Calculated properties

[PBE] Ba2NF (P-3m1), +4.5% biaxial strain in the (0001) plane: a-axis lattice constant = 4.092 Å, unit cell dimension c = 6.866 Å, density = 5.130 g cm⁻³, ⟨d_NN⟩ = 2.866 Å, shortest center-to-vertex distance in the F coordination polyhedron = 3.042 Å, maximum first-shell F–neighbour separation r_max = 3.042 Å
[PBE] α-zinc phosphide, -1.6% biaxial strain in the (001) plane: a-axis lattice constant = 7.995 Å, unit cell dimension c = 11.61 Å, density = 4.622 g cm⁻³, ⟨d_NN⟩ = 2.358 Å, shortest center-to-vertex distance in the Zn coordination polyhedron = 2.329 Å, maximum first-shell Zn–neighbour separation r_max = 2.604 Å [measured: unstrained Zn3P2 (P42/nmc): density 4.55 g/cm³ (288 to 298 K); unstrained Zn3P2 (Zn3P2 type, P42/nmc): a = 8.11, c = 11.47 Å]
[PBEsol] Cd3Se3O10 (P21, no. 4), -3% biaxial strain in the (010) plane: a-axis lattice constant = 8.140 Å, unit cell dimension b = 5.501 Å, unit cell dimension c = 10.42 Å, density = 5.517 g cm⁻³, ⟨d_NN⟩ = 1.797 Å, shortest center-to-vertex distance in the O coordination polyhedron = 1.654 Å [measured: Cd3Se3O10 (P21): a = 8.303, b = 5.338, c = 10.848 Å (diffraction, on the paper's own axes)]
[rVV10] SnGe3TeSe3 (Pm): a-axis lattice constant = 4.572 Å, unit cell dimension b = 4.100 Å, unit cell dimension c = 11.66 Å, density = 5.326 g cm⁻³, ⟨d_NN⟩ = 2.667 Å, cell angle beta (conventional cell) = 90.84 deg
[PBEsol] InGaAl2Sb4 (Pmm2, no. 25), at 2 GPa: a-axis lattice constant = 4.362 Å, unit cell dimension b = 8.742 Å, unit cell dimension c = 6.139 Å, density = 5.146 g cm⁻³, ⟨d_NN⟩ = 2.644 Å, shortest center-to-vertex distance in the Sb coordination polyhedron = 2.613 Å
[LDA] CaPbPt3O8 (R3m, no. 160): a-axis lattice constant = 6.250 Å, unit cell dimension c = 15.53 Å, density = 9.110 g cm⁻³, ⟨d_NN⟩ = 2.061 Å, shortest center-to-vertex distance in the Pt coordination polyhedron = 2.009 Å, maximum first-shell Pt–neighbour separation r_max = 2.027 Å
[PBEsol] Y2ScInN4 (P2/m), -1% biaxial strain in the (010) plane: a-axis lattice constant = 5.687 Å, unit cell dimension b = 3.364 Å, unit cell dimension c = 5.760 Å, density = 6.330 g cm⁻³, ⟨d_NN⟩ = 2.317 Å, shortest center-to-vertex distance in the In coordination polyhedron = 2.340 Å
[PBEsol] Ru2CoCu (Pmmm, no. 47), +3% biaxial strain in the (001) plane (remark: doubtful): a-axis lattice constant = 2.642 Å, unit cell dimension b = 3.783 Å, unit cell dimension c = 4.979 Å, density = 10.83 g cm⁻³, ⟨d_NN⟩ = 2.480 Å, shortest center-to-vertex distance in the Co coordination polyhedron = 2.489 Å